crystal & space group & system & experimental value & method & remark & theoretical energy gap [eV] \\
\hline
TiVNi & I4mm & with the lattice vectors of TiNbNi & - & HSE & - & 0.00 \\
CaMgAg4 & F-43m & - & - & r²SCAN & - & 0.00 \\
SrCaYAgSe4 & P2/m & - & - & HSE & - & 1.83 \\
La2PdCuGe2 & P-6m2 & at 6 GPa & - & DFT-LDA & - & 0.00 \\
V3Pt5 & Amm2 & - & - & HSE & - & 0.00 \\
AuNO2F6 & P2/m & at p = 1 GPa & - & HSE06+D3(BJ) & - & 4.31 \\
CdRh2 & Fd-3m & - & - & WC & - & 0.00 \\
Fe5Ir & C2/m & - & - & vdW-DF-C09 & - & 0.00 \\
InAl3GaPAs4 & Cm & - & - & GGA-PBEsol & - & 1.16 \\
MgGeSbAsO8 & Cm & - & - & HSE & doubtful: two programs disagree under PBEsol & 3.29 \\
InAl7N5AsP2 & Pm & +1% axial strain in the [010] direction & - & sX-LDA & doubtful: the gap is so narrow that the bands may be crossed or inverted & 0.05 \\
AlN & F-43m & -3% uniaxial strain along [110], other dimensions held & unstrained AlN (zinc blende, F-43m): band gap 5.34 eV (indirect) & GW (G0W0@HSE06) & - & 5.20 \\
tetragonal rutile tin dioxide & - & -2% axial strain in the [001] direction & unstrained SnO2 (P42/mnm): optical gap 3.63 eV (powder, diffuse reflectance) & DD-RSH-CAM & - & 4.18 \\
Mg2Ta2Ti & I4/mmm & - & - & mBEEF & - & 0.00 \\
alpha-CO & P213 & at 0.5 GPa & - & HSE06+D3 & - & 7.86 \\
Lu3AlO & Pm-3m & - & - & HSE & - & 0.00 \\
barium aluminum tantalate & Fm-3m & - & - & HSE & - & 5.23 \\
TaPt2 & Immm & at 6 GPa & - & r2SCAN+SOC & - & 0.00 \\
ordered Cs0.2K0.8Cl & Immm & - & - & DD-RSH-CAM+SOC & - & 8.74 \\
SrCaAuAg & Amm2 & - & - & v2-sregTM & - & 0.00 \\
rutile GeO2 & P42/mnm & +0.8% uniaxial strain along [001] & unstrained GeO2 (rutile, P42/mnm): band gap 4.68 eV (10 K, optical absorption) & GGA-PBEsol & - & 1.49 \\
Hf4CO3 & P4/mmm & with the lattice vectors of Hf4CN3 & - & HISS & - & 0.00 \\
Ti2W5 & R-3m & - & - & HSE & - & 0.00 \\
CoSnSi & F-43m & - & - & N12 & - & 0.00 \\
rhombohedral germanium telluride & - & - & optical gap 0.8 eV (crystalline, approximate absorption edge, probably Burstein-shifted above the true gap) & HSE & - & 0.77 \\
Cs2ZnF5 & P4/mmm & -2% (001) biaxial strain & - & HSE & - & 0.00 \\
La4CuIn3 & Pmm2 & - & - & HISS+SOC & - & 0.00 \\
InGa2TeSSe & Cm & - & - & HSE06+D3(BJ) & - & 1.48 \\
ZrTi2AgN & P4/mmm & +1% uniaxial strain along [110] & - & r²SCAN & - & 0.00 \\
ordered In0.5Al1.5PBi & Cmm2 & - & - & DFT-LDA & - & 0.00 \\
Na4BaAs2 & R-3m & - & - & HSE & - & 1.18 \\
BaAgAu2Ga & I-4m2 & - & - & HSE & - & 0.00 \\